Simulation summary

monoclinic Sc$_5$InN$_6$ in P2/m, (001)-plane biaxial strain: +0.8% / r²SCAN / atomic volume 11.7 Å³/atom
monoclinic RuRh$_3$Co$_2$ in C2/m / GGA-PBEsol / atomic volume 12.5 Å³/atom
fcc iridium in Fm$\bar{3}$m, external pressure of 4.5 GPa / MEAM (force field) / atomic volume 14.0 Å³/atom [experiment: Ir (Fm-3m) at ambient pressure: volume 14.15 Å³/atom (diffraction)]
trigonal NbSSe in P3m1, (0001)-plane biaxial strain: +2.4% / PBE+D3(BJ) / atomic volume 20.0 Å³/atom
monoclinic ordered Cd$_{0.5}$Zn$_{0.5}$O in Cm, (001)-plane biaxial strain: -3% / GGA-PBEsol / atomic volume 13.4 Å³/atom
rutile germanium dioxide in P4$_2$/mnm, (100)-plane biaxial strain: +2% / rigid-ion Morse (force field) / atomic volume 9.6 Å³/atom [experiment: unstrained GeO2 (P42/mnm): volume 9.26 Å³/atom (diffraction)]
Ga6AsSb5 in Cm, +0.5% biaxial strain in the (001) plane / PET-MAD-S 1.6 (machine-learned potential) / atomic volume 28.0 Å³/atom
monoclinic Hf$_2$TiGeSi$_4$ in Pm / GGA-PBE / atomic volume 16.9 Å³/atom
monoclinic ordered Ge$_{0.25}$Si$_{0.75}$O$_2$ in C2/m, (010)-plane biaxial strain: +2% / rigid-ion Morse (force field) / atomic volume 8.8 Å³/atom
FeCo2Ni in P4/mmm, +3.6% biaxial strain in the (001) plane / SevenNet-0 (machine-learned potential) / atomic volume 10.5 Å³/atom
Al in Fm-3m, -3.6% biaxial strain in the (110) plane / SevenNet-0 (machine-learned potential) / atomic volume 16.2 Å³/atom [experiment: unstrained Al (Fm-3m): volume 16.60 Å³/atom (diffraction)]
orthorhombic ordered AuCl$_{0.5}$Br$_{0.5}$ in Amm2 / GGA-PBEsol / atomic volume 20.8 Å³/atom
monoclinic NaLi$_2$Sc$_3$N$_3$Cl$_3$ in Cm, (010)-plane biaxial strain: -1.2% / GGA-PBEsol / atomic volume 14.4 Å³/atom
monoclinic Bi$_3$V$_3$N$_8$ in Pm, uniaxially strained by -0.8% along [100] / GGA-PBE / atomic volume 16.7 Å³/atom
cubic NaBi$_2$ in Fd$\bar{3}$m / PET-OMAD-S (machine-learned potential) / atomic volume 33.1 Å³/atom
marcasite-type OsP2 in Pnnm / GGA-PBEsol / atomic volume 14.6 Å³/atom [experiment: volume 14.45 Å³/atom (120 K, diffraction)]